Simulation summary

DFT (PBE) gives the point defect Si<sub>P</sub> (site 4 of 5) in In<sub>6</sub>P<sub>5</sub>As (#1) (on 1 of 10 sublattice sites) a lattice constant a of 4.252 Å, a lattice constant b of 7.306 Å, a lattice constant c of 11.30 Å, a mean distance from the doped site to its 4 nearest neighbours of 2.594 Å and a change in volume per atom of 0.598 %.

DFT (PBE) predicts that the neutral point defect Va<sub>S</sub> in Bi<sub>2</sub>Pt<sub>3</sub>S<sub>2</sub> (#199) (28-site supercell) has a mean outward shift of the defect site's first shell of neighbours of -0.122 Å and a largest shift of a host atom of 0.348 Å.

DFT (PBE) gives the (100) WHfO<sub>4</sub> surface (#2) (d<sub>slab</sub> = 5.0 Å) a surface energy of 1.68 J/m².

DFT (PBEsol) predicts that a neutral Si-on-Ni antisite in CoNi2Si6 (P-3m1) (36-atom cell, from the pure elements) (remark: doubtful) has a defect formation energy of 3.22 eV.

DFT (PBEsol) predicts that HgCd<sub>3</sub>Te<sub>4</sub> (#215) has a volume of 34.5 Å³ per atom.

PBE+D3(BJ) gives the (100) Zn<sub>2</sub>MgO<sub>3</sub> surface (#12) (d<sub>slab</sub> = 8.9 Å) (remark: doubtful: it includes the strain energy of another functional's geometry) a surface energy of 2.15 J/m².

DFT (PBE) predicts that the (100) surface of rutile MgF2 (P42/mnm) (11.7 Å film) has an ionization potential of 9.51 eV.

DFT (PBEsol) predicts that the (100) surface of D023 ZrAl3 (I4/mmm) (10.0 Å film) has a work function of 4.33 eV. In the lab, ZrAl3 (phase not stated) shows a work function of 3.31 eV (1400 K, approximate).

DFT (PBE) gives Zn<sub>6</sub>CdMgO<sub>8</sub> (#44) a hole mass (harmonic mean over directions) of 0.523 m_e and an energy of mixing from MgZn3O4 and CdZn3O4 in the Amm2 structure of 2.690 meV/atom.

DFT (PBE) gives the neutral point defect Va<sub>C</sub> in a sheet of GeC (32-site supercell) (remark: doubtful: the moment doesn't fit the electron count, so bands are partly filled on this k-mesh) a net spin moment of the cell of 0.500 μB and a largest spin moment on one atom of 0.039 μB.

PET-OMat-S (machine-learned potential) predicts that a neutral P-on-As antisite in In3AlP3As (Pm) (32-atom cell, from the pure elements) has a defect formation energy of -0.06 eV.

DFT (PBE) gives the (11-20) NbTaC<sub>2</sub> surface (#187) (d<sub>slab</sub> = 7.3 Å) a work function of 4.10 eV.

r2SCAN+rVV10 predicts that a nanosheet of W<sub>2</sub>S<sub>3</sub>Se (#8) (1-layer) (remark: doubtful) has an ionization potential of 5.96 eV.

HSE06@PBE gives the (110) zinc-blende GaN surface (#216) (d<sub>slab</sub> = 11.3 Å) a calculated smallest direct gap of 2.615 eV. Measurements on bulk GaN (β, F-43m) find a band gap of 3.23 eV (300 K, direct).

r2SCAN meta-GGA predicts that P substituting for O (site 1 of 4) in Y2TaNbO8 (C2) (1 in 16) has a net spin moment of the cell of 1 μB and a largest spin moment on one atom of 0.391 μB.

revPBE gives YScAl2O6 (R32) (remark: doubtful: it includes the strain energy of another functional's geometry) an energy of mixing from YAlO3 and ScAlO3 in the R-3c structure of 13.21 meV/atom.

optB86b-vdW predicts that orthorhombic CuTe has a density of states within about 0.2 eV of the Fermi level of 0.347 states/eV per atom and a mean Fermi velocity of 7.300 10⁵ m/s.

LDA+U gives the point defect N<sub>O</sub> in Ag<sub>6</sub>CuLiO<sub>4</sub> (#5) (on 1 of 8 sublattice sites) a net spin moment of the cell of 1 μB and a largest spin moment on one atom of 0.346 μB.

DFT (PBE) gives the (010) Zn<sub>2</sub>MgS<sub>3</sub> surface (#8) (d<sub>slab</sub> = 17.2 Å) an ionization potential of 5.91 eV.

DFT (PBEsol) gives the (11-20) WC-type NbN surface (#187) (d<sub>slab</sub> = 8.8 Å) a surface energy of 3.23 J/m².

rev-vdW-DF2 gives a sheet of 3R-WS2 (R3m) (1 layer) an ionization potential of 5.85 eV. As measured, WS2 (R3m) has an ionisation energy of 5.74 eV (film, 1 layer).

DFT (PBEsol) predicts that the (100) facet of VO<sub>2</sub>(R) (d<sub>slab</sub> = 13.7 Å) (remark: doubtful: it includes the strain energy of another functional's geometry) has a surface energy of 0.68 J/m².

PBE+D3(BJ) predicts that P substituting for C in Pb2CSe2 (I-4m2) (1 in 5) has a substitution energy of -2.41 eV.

MACE-MPA-0+D3(BJ) (machine-learned potential) gives Hf2Sn2Se3S5 (Cm) a bulk modulus of 36 GPa.